First-principles data

PET-MAD-S 1.6 (machine-learned potential) predicts that Ga2PAs in P3m1 has a ΔH_f of -0.46 eV per atom. SCAN predicts that PtPdGeSi in Pmn21 (remark: doubtful: it includes the strain energy of another functional's geometry) has a ΔH_f of -0.66 eV per atom. LAK predicts that Ga6AsP4N in P1 (remark: doubtful: it includes the strain energy of another functional's geometry) has a ΔH_f of -0.48 eV per atom. PET-OMat-S (machine-learned potential) gives ordered AlAs0.5Sb0.5 in Pmm2 a ΔH_f of -0.29 eV per atom. r²SCAN gives ordered Cs0.25Rb0.75Au in Im-3m a ΔH_f of -0.32 eV per atom. rev-vdW-DF2 predicts that a nanosheet of 2H-WTe2 (1 monolayer) has a ΔH_f of 0.06 eV per atom. SevenNet-0 (machine-learned potential) gives Mg3Zn2O5 in C2/m a ΔH_f of -2.18 eV per atom. PBEsol gives YbSi in Cmcm a ΔH_f of -0.63 eV per atom. In the lab, it shows a formation enthalpy of -102.2 kJ/mol (298 K, Knudsen effusion mass spectrometry and weight loss). r2SCAN+rVV10 predicts that Ga3Al2P3As2 in Cm (remark: doubtful: it includes the strain energy of another functional's geometry) has a ΔH_f of -0.55 eV per atom. PBE+D3(BJ) gives ordered In0.5Ga0.5Se in P3m1 a ΔH_f of -0.49 eV per atom. r2SCAN+D3(BJ)-ATM gives TiAgAl2 in P4/mmm a ΔH_f of -0.27 eV per atom. r²SCAN gives Sc2TiSiO7 in Cm a ΔH_f of -3.50 eV per atom.